Computed values

Experiment gives CaS (Fm-3m) a formation enthalpy of -482 kJ/mol (cubic). When B1 calcium sulfide is calculated with RPBE, the E_form is -2.1 eV/atom.
When MoSi2-type OsAl₂ is calculated with RPBE, the E_form is -0.5 eV/atom.
When chalcopyrite lithium indium telluride is calculated with DFT (PBE), the E_form is -0.6 eV/atom.
Measurements on CeAl2 (Fd-3m) find a formation enthalpy of -175.73 kJ/mol (298 K). When MgCu2-type cerium dialuminide is calculated with HSE06+D3, the E_form is -0.6 eV/atom.
When pyrite-type RhSe2 (Pa-3) is calculated with r²SCAN-L, the E_form is -0.4 eV/atom.
We ran r2SCAN meta-GGA on LiSn₂As₂ (R3̄m) and found that its E_form is -0.3 eV/atom.
When Sr2Bi2O5 (Pnma) is calculated with PBE0, the E_form is -2.0 eV/atom.
We ran r²SCAN+D4 on Cs₂MgSn₃Se₈ (P2₁2₁2₁) and found that its E_form is -0.9 eV/atom.
Experiment gives WB (I41/amd) a formation enthalpy of -63 kJ/mol (α, tetragonal Bg α-MoB-type, 298 K). We ran PBE+D3 on alpha-WB (I41/amd) and found that its E_form is -0.4 eV/atom.
When BaGd2CuO5 (Pnma) is calculated with DFT-LDA, the E_form is -3.0 eV/atom.
When BaIn₂O₄ (P2₁/c) is calculated with r²SCANh, the E_form is -2.2 eV/atom.
When Dy2O3 (Ia-3) is measured, the formation enthalpy is -446.8 kcal/mol (body-centred cubic, 298.15 K). When bixbyite dysprosium oxide is calculated with r²SCANh, the E_form is -3.9 eV/atom.
Experimentally, CrF3 (R-3c) has a formation enthalpy of -265.2 kcal/mol, or -2.875 eV/atom (298 K). When chromium(III) fluoride (R3̄c) is calculated with HSE06+D3 (remark: D3 may have made this false), the E_form is -3.1 eV/atom.
As measured, GdPd (Cmcm) has a formation enthalpy of -165.2 kJ/mol (powder, direct synthesis calorimetry). When GdPd (Cmcm) is calculated with rVV10, the E_form is -0.9 eV/atom.
We ran B3LYP on CrP4 (C2/c) and found that its E_form is -0.2 eV/atom.
When Hg₃AsS₄Br (P6₃mc) is calculated with HSE06 hybrid DFT, the E_form is -0.3 eV/atom.
We ran vdW-DF-cx on B19 TiPd (Pmma) and found that its E_form is -0.6 eV/atom.
When BiCdO₂Cl (P2₁/m) is calculated with PBE0, the E_form is -1.2 eV/atom.
Measurements on KAl3(SO4)2(OH)6 (R-3m) find a formation enthalpy of -5169.8 kJ/mol (alunite, 298 K, synthetic, almost stoichiometric). When alunite (KAl₃(SO₄)₂(OH)₆) is calculated with BLYP, the E_form is -1.8 eV/atom.
We ran PBE+D3 on orthorhombic dicalcium germanide and found that its E_form is -0.7 eV/atom.
We ran r²SCAN+D3 on WB4 (P63/mmc) and found that its E_form is -0.3 eV/atom.
Experimentally, TiAg (P4/nmm) has a formation enthalpy of -3.199 kJ/mol, or -0.01658 eV/atom (powder, direct synthesis calorimetry). We ran MACE-MPA-0 (a learned potential that was trained on PBE), at its own relaxed structure and not DFT's on B11 TiAg (P4/nmm) and found that its E_form is -0.1 eV/atom.
In the lab, PtS2 (P-3m1) shows a formation enthalpy of -108.8 kJ/mol. We ran BEEF-vdW, with its ensemble's spread on 1T-platinum disulfide (P3̄m1) and found that its E_form is -0.3 eV/atom.
In the lab, Ti2Ag (I4/mmm) shows a formation enthalpy of -6.901 kJ/mol (powder, direct synthesis calorimetry). We ran OFR2 on Ti2Ag (I4/mmm) and found that its E_form is -0.1 eV/atom.